1. WPd4 [I4/m]: rMS-RPBEl mean density of states in a window of roughly ±0.4 eV centred on E_F 0.686 states/eV per atom
2. Ca3Hf3Sb2P4 [P-1]: hybrid DFT (HSE06) mean density of states in a window of roughly ±0.4 eV centred on E_F 0.120 states/eV per atom
3. NbMo7C4 [P3m1]: r2SCAN+D3(BJ)-ATM mean density of states in a window of roughly ±0.4 eV centred on E_F 0.431 states/eV per atom, energy relative to the composition-weighted average of Mo2C and Nb2C in their P-3m1 forms -18.23 meV per atom
4. CoSi2 [I4/mcm], on the lattice of CoGe2: hybrid DFT (HSE06) mean density of states in a window of roughly ±0.4 eV centred on E_F 0.270 states/eV per atom, max. Γ phonon freq. (computed cell) 339.0 cm⁻¹
5. PtCuNi2 [P4/mmm]: DFT (r2SCAN) mean density of states in a window of roughly ±0.4 eV centred on E_F 1.019 states/eV per atom, spin polarization near E_F -53.35 %, max. Γ phonon freq. (computed cell) 273.1 cm⁻¹, highest spin magnetic moment among all atomic sites 0.739 μB, energy relative to the composition-weighted average of PtNi3 and PtCu3 in their Pm-3m forms 44.65 meV per atom
6. ordered AgSe0.5S0.5 [Cm]: HISS (remark: doubtful: it relaxed to a cell whose proportions differ from the given one's by over 8%) mean density of states in a window of roughly ±0.4 eV centred on E_F 0.125 states/eV per atom, max. Γ phonon freq. (computed cell) 310.7 cm⁻¹
7. PdPtS4 [P2/m]: DFT (LDA) mean density of states in a window of roughly ±0.4 eV centred on E_F 0.230 states/eV per atom
8. CaLaZnIn [Imm2]: hybrid DFT (HSE06) mean density of states in a window of roughly ±0.4 eV centred on E_F 0.412 states/eV per atom
9. PVO4 [I41/amd]: rSCAN mean density of states in a window of roughly ±0.4 eV centred on E_F 0.246 states/eV per atom, spin polarization near E_F 100 %, highest spin magnetic moment among all atomic sites 1.954 μB; vs expt.: PVO4 (Cmcm): ordered moment = 0.8 μB (for V, at 2 K, by neutron diffraction, on a powder)
10. VCrB [Ima2]: LAK mean density of states in a window of roughly ±0.4 eV centred on E_F 0.585 states/eV per atom
11. Sr2Ir2Zn3Cd [Pm]: DFT-PBEsol mean density of states in a window of roughly ±0.4 eV centred on E_F 0.485 states/eV per atom, VRH shear modulus G 21.04 GPa, VRH-averaged elastic modulus E 56.74 GPa, max. Γ phonon freq. (computed cell) 235.8 cm⁻¹, energy relative to the composition-weighted average of SrIrZn2 and SrIrCd2 in their R3m forms 31.03 meV per atom, isotropic Poisson ratio (VRH) 0.348
12. HfSi5C4Ge2 [P3m1]: DFT (r2SCAN) mean density of states in a window of roughly ±0.4 eV centred on E_F 0.204 states/eV per atom
13. W3MoGeSi7 [P4mm]: vdW-DF3-opt2 mean density of states in a window of roughly ±0.4 eV centred on E_F 0.135 states/eV per atom
14. TaNbCo4Al6 [I4/mmm], +1% biaxial strain in the (100) plane, other dimensions held: hybrid DFT (HSE06) mean density of states in a window of roughly ±0.4 eV centred on E_F 0.319 states/eV per atom, E_strain 3.224 meV per atom, half-trace of the in-plane stress tensor (compression negative) 3.984 GPa
15. TiNb2 [P63/mmc]: DFT (LDA) mean density of states in a window of roughly ±0.4 eV centred on E_F 1.178 states/eV per atom
16. Pd3O8 [R-3], on the lattice of Ni3O8: DFT-PBEsol mean density of states in a window of roughly ±0.4 eV centred on E_F 0.504 states/eV per atom
17. Zr8TaW [P-1]: hybrid DFT (HSE06) mean density of states in a window of roughly ±0.4 eV centred on E_F 0.969 states/eV per atom, VRH shear modulus G 39.02 GPa, VRH-averaged elastic modulus E 103.6 GPa, max. Γ phonon freq. (computed cell) 198.1 cm⁻¹, isotropic Poisson ratio (VRH) 0.328, longitudinal acoustic velocity (polycrystalline average) 4.294 km/s
18. Ru3WO8 [Immm]: DFT (r2SCAN) mean density of states in a window of roughly ±0.4 eV centred on E_F 0.444 states/eV per atom, max. Γ phonon freq. (computed cell) 790.5 cm⁻¹
19. NbN [Fm-3m]: WC mean density of states in a window of roughly ±0.4 eV centred on E_F 0.461 states/eV per atom
20. LaPtAs [Cmcm]: r2SCAN+SOC mean density of states in a window of roughly ±0.4 eV centred on E_F 0.319 states/eV per atom
21. Fe6Pt4NiPd [I4/mmm]: DFT-PBEsol mean density of states in a window of roughly ±0.4 eV centred on E_F 0.768 states/eV per atom, spin polarization near E_F -37.19 %, VRH shear modulus G 105.8 GPa, VRH-averaged elastic modulus E 274.1 GPa, max. Γ phonon freq. (computed cell) 268.6 cm⁻¹, highest spin magnetic moment among all atomic sites 2.859 μB
22. Sr2AgAuBi2 [Cm]: hybrid DFT (HSE06) mean density of states in a window of roughly ±0.4 eV centred on E_F 0.042 states/eV per atom
23. Mn3Fe2NiAl6 [Cmmm]: DFT (LDA) mean density of states in a window of roughly ±0.4 eV centred on E_F 0.662 states/eV per atom, spin polarization near E_F -30.47 %, highest spin magnetic moment among all atomic sites 2.189 μB
24. triiron tetraselenide (Fe3Se4) [Fd-3m], at 5 GPa: SOGGA11 (remark: doubtful) mean density of states in a window of roughly ±0.4 eV centred on E_F 1.073 states/eV per atom, spin polarization near E_F -32.28 %, highest spin magnetic moment among all atomic sites 1.593 μB; vs expt.: Fe3Se4 (C2/m): ordered moment = 2.89 μB (for Fe, on one of the two iron sites, at 4.2 K, by neutron diffraction)